FrCdAuS₂ [No. 67] | r²SCAN+rVV10 | cell volume per atom: 28.3 A^3/atom
Ta2Nb7 [C2/m] | DFT-r2SCAN | cell volume per atom: 18.0 A^3/atom
CuNiMn4Se8 [F-43m] | DFT-r2SCAN | cell volume per atom: 20.2 A^3/atom
C₄₀H₂₄F₄N₂O₈Rh₂ [No. 2] | r²SCAN+rVV10 | cell volume per atom: 11.8 A^3/atom
CaYMgGa [No. 216] | DFT-r2SCAN | cell volume per atom: 25.4 A^3/atom
Fe₂TiO₅ [No. 63] | r²SCAN+U | cell volume per atom: 11.5 A^3/atom; vs measured: volume 11.32 Å³/atom (diffraction)
Rb2GdDyO4 [P-3m1] | DFT-r2SCAN | cell volume per atom: 17.3 A^3/atom
HfNiIrZn [No. 119] | DFT-r2SCAN | cell volume per atom: 14.6 A^3/atom
RbInI₂ [No. 166] | r²SCAN+rVV10 | cell volume per atom: 45.0 A^3/atom
Cs₆Co₃Br₁₄ [No. 1] | r²SCAN+U+rVV10 | cell volume per atom: 37.9 A^3/atom
KAcCdSe₃ [No. 11] | r²SCAN+rVV10 | cell volume per atom: 33.6 A^3/atom
BaAl(BO3)F2 [P-62c] | DFT-r2SCAN | cell volume per atom: 12.1 A^3/atom; vs measured: BaAl(BO3)F2 (P63/m): volume 12.12 Å³/atom (diffraction)
BaCuCmO₂(BO₃) [No. 100] | DFT-r2SCAN | cell volume per atom: 12.6 A^3/atom
NaTlWCl₆ [No. 163] | r²SCAN+U+rVV10 | cell volume per atom: 29.2 A^3/atom
Fr₂NiMnF₆ [No. 160] | r²SCAN+U | cell volume per atom: 17.3 A^3/atom
Cu₂AgZn₂ [No. 127] | DFT-r2SCAN | cell volume per atom: 13.7 A^3/atom
YRh₂PtB [No. 123] | DFT-r2SCAN | cell volume per atom: 14.9 A^3/atom
Ba5Cu2Ga [I4/mcm] | DFT-r2SCAN | cell volume per atom: 38.2 A^3/atom
complex perovskite Ca₃MgNb₂O₉ | DFT-r2SCAN | cell volume per atom: 11.9 A^3/atom
K2TeS3 [P21/c] | r²SCAN+rVV10 | cell volume per atom: 30.9 A^3/atom; vs measured: volume 31.75 Å³/atom (293 K, diffraction)
SrIr₄B₄ [No. 86] | DFT-r2SCAN | cell volume per atom: 13.0 A^3/atom
Lu₂MnTiO₆ [No. 14] | r²SCAN+U | cell volume per atom: 11.4 A^3/atom
Cr₂Rh₃Pt₄ [No. 12] | DFT-r2SCAN | cell volume per atom: 14.3 A^3/atom
HfFe₄Ga [No. 216] | DFT-r2SCAN | cell volume per atom: 13.5 A^3/atom
Ta2CrFe [P4/mmm] | DFT-r2SCAN | cell volume per atom: 14.3 A^3/atom
Fe₂RhSi [No. 216] | DFT-r2SCAN | cell volume per atom: 12.0 A^3/atom
KPbCoBr₅ [No. 15] | r²SCAN+U+rVV10 | cell volume per atom: 34.7 A^3/atom
Sr₂ZrRh₄Sb₃ [No. 115] | DFT-r2SCAN | cell volume per atom: 21.9 A^3/atom
Rb₂SbBrCl₆ [No. 2] | r²SCAN+rVV10 | cell volume per atom: 33.8 A^3/atom
C₇H₁₂O₄ [No. 2] | r²SCAN+rVV10 | cell volume per atom: 7.9 A^3/atom; vs measured: volume 8.74 Å³/atom (243 K, diffraction)
La₄Y₁₅Sc [No. 123] | DFT-r2SCAN | cell volume per atom: 34.1 A^3/atom
VMo₅Si₂ [No. 115] | DFT-r2SCAN | cell volume per atom: 14.3 A^3/atom